Ta2AlC MAX phase in P63/mmc (-3% biaxial strain in the (11-20) plane, other dimensions held) was studied in PET-MAD-S 1.6 (machine-learned potential) (remark: without LO-TO splitting), where its highest-frequency Γ mode without LO–TO splitting equals 660 cm⁻¹. Within GGA-PBEsol, monoclinic Li2HgSiS3Te in Cm is found to have a bulk modulus of 39 GPa. Within AFQMC, orthorhombic Al2BiSbO8 in Cmmm is found to have a cohesive energy (E_coh) of 4.938 eV/atom. cubic Fe2Pd in Fd-3m was studied in GGA-PBEsol, where its wavenumber of the lowest-lying optical phonon at the Brillouin zone centre (negative if imaginary) equals 143.5 cm⁻¹. monoclinic Ta3MoW2B6 in C2 was studied in PET-OMat-S (machine-learned potential), where its bulk modulus equals 295 GPa. Measurements on Si0.5Ge0.5 (diamond-type random alloy, Fd-3m) find a highest zone-centre phonon of 490 cm⁻¹ (film, 300 K, Raman scattering). Within GGA-PBEsol, tetragonal ordered Si0.5Ge0.5 in P-4m2 (remark: without LO-TO splitting) is found to have a highest-frequency Γ mode without LO–TO splitting of 472 cm⁻¹. tetragonal Mo4WRu3 in P4/mmm was studied in r²SCAN, where its formation enthalpy equals 0.23 eV/atom. Within PET-OMat-S+D3(BJ) (machine-learned potential), trigonal BeCd2Se3 in P3m1 is found to have a wavenumber of the lowest-lying optical phonon at the Brillouin zone centre (negative if imaginary) of 22.43 cm⁻¹. Within HSE, tetragonal TiCoAl in I4mm is found to have a DOS within ~0.2 eV of E_F of 0.552 states/eV per atom, a mean carrier speed at the Fermi energy of 3.151 10⁵ m/s, a G_VRH of 86.53 GPa, a Young's modulus E in the Hill approximation of 220.2 GPa, a c11 of 303.2 GPa and a c12 of 73.26 GPa. Within GGA-PBEsol, rhombohedral CaMnSi2O6 in R-3 is found to have a calculated energy band gap of 0.71 eV. Within HSE, kotulskite (PdTe) in P63/mmc (-0.5% biaxial strain in the (0001) plane) (remark: without LO-TO splitting) is found to have a highest-frequency Γ mode without LO–TO splitting of 177 cm⁻¹. Within r²SCAN, Ni2AgAl in Fmmm is found to have a length of lattice vector a of 5.504 Å, a lattice constant b of 5.509 Å, a c-axis length of 6.725 Å, a crystal density of 8.216 g/cm3, a ⟨d_NN⟩ of 2.572 Å and an average distance from Ag to its 12 nearest neighbors of 2.633 Å. Experiment gives SrZn2 (Imma) a volume of 24.28 Å³/atom (diffraction). orthorhombic SrZn2 in Cmmm was studied in r2SCAN+D3(BJ) (remark: doubtful: the cell's symmetry or starting geometry may have kept it from a lower structure), where its V/N equals 24.4 Å³ per atom. monoclinic ordered Hg0.75Zn0.25Te in Pm was studied in r²SCAN, where its length of lattice vector a equals 7.500 Å, its lattice constant b equals 4.546 Å, its c-axis length equals 7.902 Å, its crystal density equals 7.258 g/cm3, its ⟨d_NN⟩ equals 2.750 Å and its ∠(a, c) of the conventional cell equals 90.02 °. trigonal Zr2SSeTe2 in P3m1 (uniaxial strain ∥ [11-20]: +0.5%) was studied in vdW-DF3-opt2, where its calculated energy band gap equals 0.00 eV. Within MACE-MPA-0 (machine-learned potential), tetragonal Ti3Zn2In in P4/mmm is found to have a c44 of 91.56 GPa, a ν_H of 0.299, a v_L (polycrystal) of 5.178 km s⁻¹, a S-wave velocity of the polycrystalline material of 2.775 km s⁻¹ and an elastic Debye temperature θ_D of 360.5 K.